PbSSnTe(11-20) (R3m, No. 160), 6.6 Å thin film by DFT (PBE) -> mean nearest-neighbour distance 2.742 angstrom, vertical distance between the film's topmost and bottommost nuclei 4.610 angstrom, shortest nearest-neighbor distance 2.553 angstrom
BiSbSeTe2 (R3m, No. 160), point defect Hf_Sb, substituted fraction x = 1/7 by rev-vdW-DF2 (remark: doubtful) -> substitution energy -1.79 eV
hafnium zirconium silicide HfZr7Si8 (C2, No. 5) by PET-OMat-S (machine-learned potential) -> bulk modulus B 139 GPa
B2 CoAl (Pm-3m), neutral Al vacancy, 32-atom cell, Al-rich by DFT (PBE) (remark: doubtful: it includes the strain energy of another functional's geometry) -> formation energy 3.01 eV
manganese sulfide (R-3m, No. 166), neutral point defect S_i, 28-atom cell, S-rich growth conditions by r2SCAN+rVV10 (remark: doubtful: it includes the strain energy of another functional's geometry) -> formation energy 3.66 eV
hafnium vanadium selenide Hf2VSe6, sheet by DFT (PBEsol) (remark: doubtful: it includes the strain energy of another functional's geometry) -> formation energy from the elements -1.04 eV/atom
Mg2AuCu3 (R-3m), neutral Au-on-Cu antisite, under -0.75% of biaxial strain in the (0001) plane ({111} on the underlying cubic axes), 24-atom cell, from the pure elements by DFT (PBE) -> formation energy -0.22 eV
lithium silicide Li15Si4 (I-43d, No. 220), neutral point defect Va_Si, 38-atom cell, Li-rich growth conditions by PET-OMat-S (machine-learned potential) -> formation energy 0.08 eV
Li2MnCoP2 (P-4m2) by DFT (PBE) (remark: doubtful) -> density of electronic states g(E) within roughly 0.4 eV on either side of the Fermi level 0.519 states/eV per atom
titanium tetrachloride (P2/c, No. 13) by optB88-vdW -> shear modulus (VRH average) 9.29 GPa, E_VRH 23.61 GPa
Ge2SSe (Pmc2_1, No. 26) by HSE06@PBE -> calculated band gap 1.49 eV [experiment: Ge2SSe (alloy, Pnma): band gap 1.28 eV (optical absorption)]
Al4AsPSb2 (I-4, No. 82) by DFT (PBEsol) -> atomic volume 25.2 A^3/atom
GeHf2O6 (C222, No. 21) by HSE06@PBE -> calculated width of the largest electronic gap close to EF 6.013 eV, calculated HOMO-LUMO gap 6.013 eV
lithium silver niobium sulfide Li2AgNbS4 (P-42m, No. 111), point defect Br_S, 6.25% Br substitution by DFT (PBEsol) -> total spin moment per cell 0.998 μ_B, largest local magnetic moment (spin contribution) 0.422 μ_B
AgCuAl3 (P3m1) by EAM (force field) (remark: without LO-TO splitting) -> highest optical phonon frequency at Γ 288 cm-1
B2NP(11-20) (R3m, No. 160), 7.2 Å thin film by DFT (PBEsol) -> surface energy σ 0.72 J/m²
nickeline (nickel arsenide) (P6_3/mmc, No. 194), (10-10) facet, 9.5 Å thin film by DFT (PBE) -> surface energy σ 0.80 J/m²
rhombohedral tungsten disulfide by DFT (PBEsol) -> calculated band gap 0.97 eV [experiment: optical gap 2.07 eV (3R)]
NiSi, (010) film, about 8 Å thick, with Pd for the outermost Ni by DFT (PBEsol) -> density of electronic states g(E) within roughly 0.2 eV on either side of the Fermi level 0.247 states/eV per atom
AlAs2Ga4Sb3 (R3m, No. 160), neutral point defect Va_As (next to 1 Al and 3 Ga), simulation box of 30 atoms by DFT (PBE) -> avg. 1NN radial relaxation around the defect (+ outward, − inward) -0.230 angstrom, largest displacement of a host atom 0.846 angstrom
CoAl6 (C2/m), (100) surface, 4.3 Å film by DFT (r2SCAN) -> density of electronic states g(E) within roughly 0.2 eV on either side of the Fermi level 0.597 states/eV per atom
titanium vanadium oxide TiV3O8 (P2/m, No. 10), point defect P_O (site 3 of 4), 12.5% P substitution by r2SCAN+rVV10 -> density of electronic states g(E) within roughly 0.4 eV on either side of the Fermi level 0.326 states/eV per atom, spin polarization near the Fermi level 85.32 %, total spin moment per cell 4.013 μ_B, largest local magnetic moment (spin contribution) 1.630 μ_B
Ti-Mo-Al compound Ti3MoAl8 (Imm2, No. 44), neutral point defect Va_Al (site 1 of 8), pure-element reservoirs, 24-atom supercell by PET-OMat-S (machine-learned potential) -> formation energy 1.77 eV
AsBrSb4Te4 (Cm, No. 8) by vdW-DF-cx (remark: doubtful: it includes the strain energy of another functional's geometry) -> formation energy from the elements -0.15 eV/atom